Calculated properties

compound, space group, system, measured, functional, result
NiPdSn2S6, Cm, -, -, r²SCAN+rVV10, average distance from the Ni site to its 4 nearest neighbors 2.249 Å
HgB2C8N8, P-3m1, at 0.5 GPa, -, r²SCAN+D3(BJ), theoretical smallest direct gap 4.974 eV
La3PdGa5, P-62m, -, -, PET-OMat-S (machine-learned potential), frequency of the lowest Γ-point optical mode (negative values denote imaginary frequencies) 68.30 cm-1
Sr2CoO3Cl, P4/nmm, spin polarisation off, Sr2CoO3Cl (P4/nmm): volume 15.57 Å³/atom (diffraction), DFT (PBEsol), volume per atom 14.7 Å^3/atom